Simulation summary

DFT-r2SCAN gives Nb$_{2}$AsP in Pc (remark: without LO-TO splitting) a highest-frequency Γ mode without LO–TO splitting of 365 cm-1.
DFT-r2SCAN gives InGa$_{3}$N$_{4}$ in R3m an E$_{form}$ of -0.44 eV atom⁻¹.
DFT-PBEsol gives Ca$_{2}$La$_{2}$Al$_{3}$GaSi$_{4}$ in Cm a volume of 21.8 Å³ per atom.
DFT-HSE06 gives SnSi$_{5}$Ge$_{4}$ in Imm2 an E$_{form}$ of 0.06 eV atom⁻¹.
DFT-HSE06 predicts that CrNi$_{4}$ in I4/m has a softest optical mode frequency at q = 0 (negative if unstable) of 185.6 cm-1.
optB88-vdW gives Zr2SnPtS8 in P3m1 (on the lattice of Ti2SnPtS8) a computed smallest valence-to-conduction band gap at the same k-point of 1.202 eV.
HISS+SOC predicts that In5As3Sb2 in Imm2 has a computed band gap of 0.15 eV. Experiment gives InAs0.6Sb0.4 (random alloy without CuPt ordering, F-43m) a band gap of 0.12 eV (film, 13 K, photoluminescence).
DFT-PBEsol predicts that CdSnO$_{3}$ in R3c (remark: doubtful) has a mean electronic dielectric constant ε$_{∞}$ of 5.306 and a direction-averaged n(0) of 2.304.
optB86b-vdW predicts that Ba$_{3}$PbSn$_{2}$O$_{9}$ in P-3m1 has a D(E) averaged from about 0.4 eV below to about 0.4 eV above E$_{F}$ of 0.333 states/eV per atom.
DFT-PBEsol gives Mg$_{2}$ZnSe$_{2}$Te in I-4m2 a static ε$_{r}$ of 8.7.
DFT-HSE06 gives Al$_{2}$In$_{2}$PAsSb$_{2}$ in Fmm2 a longest P–X distance (X = first-shell neighbor) of 2.585 Å.
rev-vdW-DF2 gives InCdBiBr$_{4}$Cl$_{2}$ in C2 a direction-averaged hole mass m$_{h}$ (harmonic mean) of 0.896 m₀ and a maximum zone-centre vibrational frequency of the computational cell of 190.9 cm-1.
optB86b-vdW gives W in Im-3m (uniaxial strain ∥ [111]: +1%) a volume of 15.9 Å³ per atom. As measured, unstrained W (Im-3m) has a volume of 15.85 Å³/atom (diffraction).
DFT-HSE06 gives Mg2Ga2O5 in R3m an electron band mass of 0.29 m₀.
PET-OMat-S (machine-learned potential) predicts that V$_{2}$Fe in C2/c (using the Mn$_{2}$Fe cell parameters) has a softest optical mode frequency at q = 0 (negative if unstable) of -99.54 cm-1.
DFT-HSE06 gives In$_{2}$BSb$_{3}$ in I-4m2 a computed band gap of 0.00 eV.